Calculated properties

Crystal; Symmetry; Case; measured; Theory; Remark; Result
CoNi3S4; P-43m; -; -; MACE-MPA-0 (machine-learned potential); -; heat of formation -0.3 eV/atom
AlNiP; P-6m2; using the MgNiP cell parameters; -; DFT-HSE06; -; calculated bandgap 0.0 eV
SrCaN4; C2; -; -; DFT-HSE06; -; calculated bandgap 0.0 eV
In2S3; R-3m; -; In2S3 (R-3c): volume = 21.83 Å³/atom (diffraction); DFT (LDA); -; mean atomic volume 21 Å³/atom
MgTe; P42/mnm; at a pressure of 1.5 GPa; MgTe (F-43m) at ambient pressure: band gap = 3.5 eV (quoted in the Experimental column of Table 1); optB88-vdW; -; calculated bandgap 2.2 eV
BaZnOS; Cmcm; -; -; DFT-PBEsol; -; heat of formation -1.9 eV/atom
In3P2; P-3m1; -; -; PBEsol+D3; doubtful: it includes the strain energy of another functional's geometry; heat of formation 0.1 eV/atom
Hf2H4Se3S; Cm; -; -; SevenNet-0+D3(BJ) (machine-learned potential); doubtful: it relaxed to a cell whose proportions differ from the given one's by over 8%; mean atomic volume 17 Å³/atom
GeSi4C4Sn; I-4; ε_[001] = +1.5%, uniaxial; -; revM06; -; calculated min. direct gap 3.199 eV
Ru2Ni4AlGe5; I4/mmm; -; -; DFT-r2SCAN; doubtful: the cell and its end members may not have kept one structure; formation energy referenced to the P4/mmm phases of RuNi2Al3 and RuNi2Ge3 -6.849 meV/atom
KLi2SbSe4; I-42m; -; -; r2SCAN+D3(BJ); -; hole effective mass (harmonic mean over directions) 1.138 m0
Cs3Br2Cl; Cmcm; -; -; DFT-PBEsol; -; low-frequency dielectric constant 6
Al4AsSb3; Pmm2; -; -; DFT (LDA); doubtful; hole effective mass (harmonic mean over directions) 0.201 m0
HfPt2Au; I4/mmm; -; -; DFT-PBEsol; without LO-TO splitting; maximum zone-center phonon frequency (no LO-TO splitting) 150 1/cm
CdHg2ZnTe4; P3m1; -; -; DFT (LDA); -; heat of formation -0.2 eV/atom
VMo2B2; P4/mbm; -; -; DFT (LDA); -; mean atomic volume 10 Å³/atom
Ba2YSbO6; R-3; -; -; DFT-PBEsol; -; heat of formation -2.8 eV/atom
YRhC2; Amm2; ε_[010] = +1%, uniaxial; -; DFT-HSE06; -; mean atomic volume 13 Å³/atom
HfAgCu; I4mm; -; -; BEEF-vdW; -; mean atomic volume 17 Å³/atom
AgAlTe2; P-4m2; -; -; DFT-PBEsol; -; Debye temperature (elastic) 187.4 K
NaPtPS4; I4/mcm; at 0.5 GPa; -; DFT-r2SCAN; -; low-frequency dielectric constant 7
Ba2V3O9; P21; ε_[001] = +0.75%, uniaxial; unstrained Ba2V3O9 (P21): volume = 14.70 Å³/atom (diffraction); PET-OMat-S (machine-learned potential); -; mean atomic volume 16 Å³/atom
YCu2Ag2Zn2; Imm2; -; -; PET-OMat-S (machine-learned potential); -; bulk modulus 92 GPa
BaF2; P63/mmc; -; BaF2 (Fm-3m): volume = 19.86 Å³/atom (diffraction); BLYP; -; mean atomic volume 18 Å³/atom
3R β-CuCNS; R3m; -; CuCNS (Pbca): volume = 16.53 Å³/atom (diffraction); DFT-PBEsol; -; mean atomic volume 17 Å³/atom
HfZrTiSe6; P312; at a pressure of 1.5 GPa; -; r2SCAN+D3(BJ); -; mean atomic volume 23 Å³/atom
KPdO6Br; P312; -; -; DFT (LDA); without LO-TO splitting; maximum zone-center phonon frequency (no LO-TO splitting) 672 1/cm
NiCo2Pt; P4/mmm; -; -; DFT-HSE06; -; "density of states within about 0.2 eV of the Fermi energy 0.271 states/eV per atom; spin polarization ratio near the Fermi energy -46.61 %; G_H 79.66 GPa; VRH Young's modulus 204.3 GPa; single-crystal elastic constant C11 203.7 GPa; single-crystal elastic constant C12 129.8 GPa"
In6SbAs5; Cm; -; -; DFT-HSE06; -; heat of formation -0.2 eV/atom
RuNiGe; P4/nmm; -; -; DFT-r2SCAN; -; "density of states within about 0.2 eV of the Fermi energy 0.522 states/eV per atom; spin polarization ratio near the Fermi energy -46.23 %; maximum atom-resolved spin moment 1.176 μ_B; free-carrier plasma energy averaged over all directions 3.228 eV; Drude ħω_p (ab-plane component) 3.292 eV; ω_p ∥ c 3.096 eV"
BaSI; Immm; -; -; DFT-PBEsol; -; "lowest optical-branch frequency at the BZ center (negative for an imaginary mode) 40.56 1/cm; average high-frequency dielectric constant 4.095; directionally averaged long-wavelength refractive index 2.023"
MgPbSe2; P-3m1; -; -; DFT-PBEsol; -; mean atomic volume 25 Å³/atom